crystal  space group  case  theory  remark  result  experiment
RhAs<sub>3</sub>  No. 204  -  r2SCAN+D4  -  elastic modulus C<sub>33</sub> 256 GPa; elastic modulus C<sub>44</sub> 81.1 GPa; elastic modulus C<sub>66</sub> 81.1 GPa  -
YCo<sub>3</sub>B<sub>2</sub>  No. 191  -  RPBE  -  a-axis length 5.041 Å; cell parameter along the c axis 3.032 Å  a = 5.042 Å (298 K)
Heusler Pd<sub>2</sub>HfAl  -  -  HSE06  -  E<sub>form</sub> -0.93 eV per atom  -
Co<sub>2</sub>TiGa  No. 225  -  revPBE  -  a-axis length 5.870 Å  a = 5.848 Å (298 K)
ZrIr  Pm-3m  -  r2SCANh  -  μ<sub>spin</sub>(Ir) 0.38 Bohr magnetons  -
Eu<sub>3</sub>In<sub>2</sub>P<sub>4</sub>  No. 58  at the r2SCAN+rVV10 geometry  HSE06  -  calculated minimum direct band gap 0.26 eV  band gap 0.5 eV (approximate, from Eg/2kT fit over 130-300 K, resistivity vs temperature)
AlH3  R-3c  -  r²SCAN  -  calculated band gap 3.01 eV  optical gap 3.72 eV (powder, UV-vis diffuse reflectance absorption edge)
Ag8SnSe6  Pmn21  -  r2SCAN+rVV10  it relaxed far from the starting structure  cohesive energy (E<sub>c</sub>) 3.19 eV per atom  -
SrBi2Nb2O9  Cmc21  -  r²SCAN  -  cohesive energy (E<sub>c</sub>) 5.69 eV per atom  -
B2 HfRh  -  -  RPBE  -  μ<sub>spin</sub>(Rh) 0.00 Bohr magnetons  -
gamma'-Bi<sub>2</sub>MoO<sub>6</sub>  -  -  PBE  of the electrons alone, at long wavelengths  n 2.32; double refraction 0.0298  -
spherocobaltite (CoCO<sub>3</sub>)  -  -  HSE06  -  calculated band gap 4.43 eV  -